ordered GeAs0.5P0.5 (Cm, #8) was studied in revPBE+D3(BJ), where its electron effective mass m* equals 0.12 m_0. CoTiO3 (R-3) was studied in PET-OMat-S (machine-learned potential), where its atomic volume equals 11 Å³/atom. When it is measured, the volume is 10.27 Å³/atom (diffraction). A (110) film of SiO2 (about 11 Å thick) was studied in PBEsol, where its conduction band minimum below the vacuum level equals 4.4 eV. In2Ga2TeSe3 (Fmm2, #42) was studied in PBEsol, where its ρ equals 5.932 g/cm3, its nearest-neighbor distance averaged over all atoms equals 2.651 Å, its a equals 6.370 Å, its b equals 11.43 Å, its length of lattice vector c equals 11.29 Å and its average nearest-neighbor distance around Se (CN = 2) equals 2.441 Å. Within r2SCAN, a B substitutional in 2H-Ag (1 in 36) (remark: doubtful) is found to have a substitutional energy of 3.0 eV. Within PBEsol, lacunar spinel GaTa4Se8 (001) (10.3 Å film) is found to have a work function φ of 4.5 eV. Hf6ZrTiN8 (Cm, #8) was studied in SevenNet-l3i5 (machine-learned potential), where its formation enthalpy equals -1.7 eV per atom. The (110) surface of Ta2GaAl (Pmmm) (4.6 Å film) was studied in SevenNet-0 (machine-learned potential), where its surface energy σ equals 1.6 J m-2. Ga3Al3Sb2P4 (Cm, #8) was studied in PBEsol, where its electron effective mass m* equals 0.38 m_0. Within LDA, the (11-20) surface of delafossite PdCoO2 (R-3m) (4.2 Å film) is found to have a work function φ of 5.0 eV. When PdCoO2 (R-3m) is measured, the work function is 7.8 eV (single crystal, (0001) face, scanning tunnelling microscopy). FeTeS (010) (Pmn21, #31) (19.4 Å film) was studied in r2SCAN (remark: doubtful), where its work function φ equals 5.1 eV. Within PBEsol, Al2PSb (P3m1) is found to have an a of 4.095 Å and a length of lattice vector c of 6.772 Å. Within PBEsol, a Ga substitutional on Al in B2 NiAl (Pm-3m, #221) (12.5% Ga) is found to have a density of states within about 0.4 eV of the Fermi energy of 0.451 states/eV per atom. Within LAK, a neutral missing Pt atom in SnPtS2Se2 (P3m1, #156) (24-atom cell, from the pure elements) (remark: doubtful: it includes the strain energy of another functional's geometry) is found to have a defect formation enthalpy ΔH_f of 3.6 eV. FeRu (110) (P4/mmm, #123) (5.4 Å film) was studied in RPBE (remark: doubtful), where its theoretical energy band gap equals 0.0 eV. A neutral missing Te atom (site 2 of 5) in BiSb3SeTe5 (Cm, #8) (30-atom cell, from the pure elements) was studied in PBE+D3(BJ), where its defect formation enthalpy ΔH_f equals 1.7 eV. ordered Hf0.25Zr0.75N (Pm-3m, #221) was studied in MS2, where its density of states within about 0.4 eV of the Fermi energy equals 0.311 states/eV per atom. A (110) film of InAs (about 11 Å thick, with Sb for the outermost As) was studied in r2SCAN, where its conduction band minimum below the vacuum level equals 4.0 eV. Within PBE0, Sc4O3S3 (R32, #155) is found to have a theoretical max. energy gap near E_F of 3.205 eV and a theoretical HOMO-LUMO gap of 3.205 eV. Within PBE, a B substitutional on Si in orthorhombic ZnSiN2 (1 in 8) is found to have an a of 5.245 Å, a b of 6.277 Å, a length of lattice vector c of 5.021 Å, an avg. dopant–NN distance (4 neighbors) of 1.612 Å and a per-atom volume change ΔV/V_0 of -2.223 %. Within rev-vdW-DF2, a sheet of ZrSnS4 (P2/m, #10) (1 layer) is found to have a formation enthalpy of -0.9 eV per atom. Within PBE+D3, the (110) surface of rock-salt BaSe (Fm-3m) (9.4 Å film) is found to have a theoretical smallest direct gap of 2.084 eV. In the lab, bulk BaSe (NaCl type, Fm-3m) shows a smallest direct gap of 3.66 eV (single crystal, 2 K, direct gap at X point). Within PBE, an Al substitutional on Sn (next to 4 S and 2 Te) in ordered SnS1.5Te0.5 (Ima2, #46) (1 in 8) is found to have a theoretical HOMO-LUMO gap of 0.000 eV. A neutral missing P atom in SrCuP (P63/mmc, #194) (24-atom cell, from the pure elements) was studied in r2SCAN, where its defect formation enthalpy ΔH_f equals 4.0 eV.